DFT results

NiAu (space group P4/nmm, tetragonal) | DFT-r2SCAN | formation energy: 0.09 eV/atom
NaCu7P16 (space group P1) | DFT-r2SCAN | formation energy: -0.16 eV/atom
double perovskite Ba2YSbO6 (space group Fm-3m, cubic) | DFT-HSE06 | formation energy: -2.76 eV/atom
Sc15CoGe32 (space group Cm, monoclinic) | DFT-r2SCAN | formation energy: -0.50 eV/atom
Hf2MoO6 (space group P21/c), no spin | r2SCAN+rVV10 | formation energy: -3.18 eV/atom
LiCaGaF6 (space group P-31c, trigonal) | DFT-HSE06 | formation energy: -3.32 eV/atom
HfO2 (hafnium dioxide) (space group Pbcn, orthorhombic) | DFT-HSE06 | formation energy: -3.62 eV/atom; vs measured: HfO2 (phase not stated): formation enthalpy = -1113 kJ/mol (298 K)
Co8Pt (space group I4/mmm) | r2SCAN+rVV10 | formation energy: -0.02 eV/atom
Y2Ni2Ga (space group Immm, orthorhombic) | DFT-r2SCAN | formation energy: -0.55 eV/atom
ScRhO3 (space group P21/c, monoclinic) | DFT-r2SCAN | formation energy: -2.37 eV/atom
β-brass (CuZn) (space group Pm-3m) | DFT-r2SCAN | formation energy: -0.11 eV/atom; vs measured: formation enthalpy = -24.1 kJ/mol (ordered)
Sr8Co8O23 (space group I4/mmm, tetragonal) | DFT-r2SCAN | formation energy: -1.99 eV/atom
BaMn4O8 (space group I4/m, tetragonal) | DFT-r2SCAN | formation energy: -2.23 eV/atom
InAl31Si16Te16 (space group P2, monoclinic) | HSEsol | formation energy: -0.19 eV/atom
Ca2MnTaO6 (space group P21/m) | r2SCAN+U | formation energy: -3.08 eV/atom
Ca2AlF7 (space group Pnma, orthorhombic) | r2SCAN+rVV10 | formation energy: -4.13 eV/atom
RbCu3S2 (space group C2/m, monoclinic) | r2SCAN+rVV10 | formation energy: -0.57 eV/atom
Cs16OF15 (space group R-3m, rhombohedral) | DFT-r2SCAN | formation energy: -2.67 eV/atom
NdPdSn (space group Pnma, orthorhombic) | DFT-r2SCAN | formation energy: -0.97 eV/atom
CaCu4Zn8 (space group I4/mmm, tetragonal) | r2SCAN+rVV10 | formation energy: -0.18 eV/atom
Mg2CdZnO4 (space group I-42m, tetragonal) | DFT-r2SCAN | formation energy: -2.11 eV/atom
ZnIn2SnSb4 (space group I-42m) | DFT-HSE06 | formation energy: -0.17 eV/atom
K4BaNb5O15 (space group P4/mmm, tetragonal) | DFT-r2SCAN | formation energy: -2.86 eV/atom
Ti4SnN2 (space group Cmcm) | DFT-r2SCAN | formation energy: -1.23 eV/atom
CaMn23F48 (space group P1, triclinic) | r2SCAN+U | formation energy: -3.00 eV/atom
PtGa (space group P63/mmc, hexagonal) | DFT-r2SCAN | formation energy: -0.71 eV/atom; vs measured: PtGa (P213): formation enthalpy = -114.6 kJ/mol (298 K, direct synthesis calorimetry)
δ-LiV2O5 | DFT-r2SCAN | formation energy: -2.57 eV/atom
Hf(CN2)2 (hafnium carbodiimide) (space group Pbcn, orthorhombic) | DFT-HSE06 | formation energy: -0.54 eV/atom
ScInSe3 (space group Cmc21, orthorhombic) | DFT-r2SCAN | formation energy: -1.26 eV/atom
Ba3NiRuIrO9 (space group P-3m1, trigonal) | DFT-r2SCAN | formation energy: -1.98 eV/atom
GeSb2S4 (space group R3m, rhombohedral) | vdW-DF-cx | formation energy: -0.25 eV/atom
Cd3MnTe4 (space group Pmm2, orthorhombic) | r2SCAN+rVV10 | formation energy: -0.52 eV/atom